First-principles data

formula, space group, system, theory, remark, result, measured
Hf₂NbC₃, "P-3m1, #164", -, r²SCAN, -, bulk modulus 267 GPa, -
Mg₂ZnO₃, "Cmc2₁, #36", -, r²SCAN+rVV10, -, theoretical E_g^dir 3.14 eV, -
ZrPtSi, "Pnma, #62", -, r²SCAN, -, net magnetization 0.00 μ_B/atom, -
Ti3Al7, C2/m, (30-1) surface, r²SCAN, -, E_surf 1.77 J/m2, -
BiAsO₄ (bismuth arsenate), "C2/c, #15", -, r²SCAN, -, atomic volume 13.8 Å³ per atom, BiAsO4 (P21/c): volume = 13.35 Å³/atom (diffraction)
Mg₃MnNi₂, "Fd-3m, #227", (111) face, r²SCAN, -, E_vac − E_F 3.35 eV, -
Cd2ZnTe3, Cc, -, r²SCAN+rVV10, -, atomic volume 32.3 Å³ per atom, -
Y₃CoO₆, "Cmc2₁, #36", -, r²SCAN, -, atomic volume 13.2 Å³ per atom, -
Ir3Ga5, P-4n2, -, r²SCAN, -, formation energy from the elements -0.52 eV atom⁻¹, -
Mg₅Pt₃, "P6₃/mcm, #193", -, r²SCAN, -, atomic volume 17.6 Å³ per atom, -
Rb3Nb(O2)4, I-42m, -, r²SCAN+rVV10, -, bulk modulus 39 GPa, -
melilite-type Ca₂Ga₂GeO₇, -, -, r²SCAN, -, atomic volume 13.4 Å³ per atom, -
AgPd2Se3, P-3m1, "neutral Ag vacancy, Ag-rich", r²SCAN+rVV10, -, E_f 0.87 eV, -
TbO(NO₃), "Aem2, #39", -, HSE06, 4f levels left out, theoretical E_g^dir 4.89 eV; theoretical electronic band gap E_g with SOC included 4.70 eV, -
CsNdTe₂, "R-3m, #166", -, HSE06, 4f levels left out, theoretical band gap 1.89 eV, -
Te₂O₅ (ditellurium pentoxide), "P2₁, #4", -, r²SCAN+rVV10, -, atomic volume 13.8 Å³ per atom, volume = 13.85 Å³/atom (diffraction)
Pr3NSe3, Pnma, -, G0W0@r²SCAN, 4f levels left out, theoretical G₀W₀ quasiparticle band gap 2.11 eV, -
NpZnGe₂, "P4/mmm, #123", -, r²SCAN, -, formation energy from the elements -0.35 eV atom⁻¹, -
SrCu₄Al₂, "I4/mcm, #140", (310) face, r²SCAN, -, "molecular CH₄ adsorption energy (DFT, r2SCAN) -0.19 eV", -
Sr₄Ca₁₁AgO₁₆, "I4/mmm, #139", (100) face, r²SCAN, -, E_surf 0.65 J/m2, -
HoAu₃, "Pmmn, #59", -, r²SCAN, 4f moments left out, net magnetization 0.00 μ_B/atom, -
Ga₂AlAsTe₃, "Cm, #8", -, HSE06, -, B (HSE06) 39 GPa; HSE06 shear modulus G 25 GPa; HSE06 Young's modulus 63 GPa, -
Ga₂Si₂O₇, "C2/c, #15", -, r²SCAN, -, optical dielectric constant 2.99; lowest zone-centre optical mode frequency 123 cm⁻¹; highest phonon frequency at Γ with the non-analytical term correction 1168 cm⁻¹, -
BaSrCaMoO₆, "F-43m, #216", -, r²SCAN+rVV10, -, formation energy from the elements -2.98 eV atom⁻¹, -